Calculated properties

B3AlSb4 (space group Amm2) by DFT-r2SCAN -> calculated band gap 0.2 eV
sodium titanium disulfide (space group P-3m1) by r²SCAN-L -> calculated band gap 0.0 eV
TaRe2Ga (space group P4/mmm), same cell size and shape as TaMn2Ga by SCAN -> calculated band gap 0.0 eV
Cu2ZnTiS2Se2 (space group Ama2) by DFT-HSE06 -> calculated band gap 0.0 eV
Zr5Se6Te4 (space group P-3m1), under biaxial strain of +1% in the (0001) plane by DFT-HSE06 -> calculated band gap 0.0 eV
Nb2MoSiGe5 (space group C2) by LAK -> calculated band gap 0.0 eV
Ge2Hg2STe3 (space group P4/mmm) by DFT-PBEsol -> calculated band gap 0.0 eV
Ag2Se (space group Cmcm), on the lattice of Ag2S by B1WC -> calculated band gap 1.6 eV; vs measured: unstrained Ag2Se (β): band gap = 0.07 eV
Sr3SnTe4 (space group Pmm2), ε_[001] = +2%, uniaxial by DFT-HSE06 -> calculated band gap 1.3 eV
C2CuN2Se2 (space group C2/m), at 0.5 GPa by HSE06+D3(BJ) (remark: doubtful) -> calculated band gap 0.2 eV
La6BiSbSe6 (space group Cm) by AM05 -> calculated band gap 0.7 eV
Ru8Ge (space group I4/mmm) by DFT-PBEsol -> calculated band gap 0.0 eV
TaNb2MoCo8 (space group P3m1), at 5 GPa by DFT-HSE06 -> calculated band gap 0.0 eV
C8H6BrN3O2 (space group P-1) by r²SCAN+D3(BJ) -> calculated band gap 3.0 eV
Ta2WB6 (space group R-3m) by LAK -> calculated band gap 0.0 eV
Y3Sc3Al2N8 (space group R3m), ε_[1-100] = -1.5%, uniaxial by DFT-HSE06 -> calculated band gap 1.0 eV
MgZn2O3 (space group P3m1), +1.2% uniaxial strain along [11-20] by optB86b-vdW -> calculated band gap 1.3 eV; vs measured: MgZn2O3 (alloy, P63mc): band gap = 3.99 eV (film, optical transmission)
CoPtSn8 (space group C222) by DFT-PBEsol -> calculated band gap 0.0 eV
AgNiI4 (space group C2) by DFT-HSE06 -> calculated band gap 0.8 eV
MoW6Al (space group R-3m) by DFT-r2SCAN -> calculated band gap 0.0 eV
Tl4CdHgSi2S8 (space group P-42m) by vdW-DF-cx -> calculated band gap 1.1 eV
Rh10HfGe5 (space group Pm) by DFT-HSE06 -> calculated band gap 0.0 eV
La2NiSnO6 (space group P4/mmm), P = 6 GPa by LAK -> calculated band gap 0.4 eV
Mo2VReTe8 (space group Imm2) by GW (G₀W₀@r²SCAN) -> calculated band gap 0.8 eV